Simulation summary

We ran PBE+U on Eu3GeSi [Cmmm] and found that its V/N is 30.2 Å^3/atom.
When As4Ge3 [P31c] is calculated with SevenNet-l3i5 (machine-learned potential), the formation enthalpy is 0.08 eV atom⁻¹.
We ran rSCAN on 1T-HfSe2 [P-3m1] and found that its calculated band-gap energy is 0.57 eV. In the lab, it shows a band gap of 1.1 eV.
We ran DFT-LDA on Hg2O5Sb2 [P-3m1] (remark: doubtful: it includes the strain energy of another functional's geometry) and found that its formation enthalpy is -1.01 eV atom⁻¹.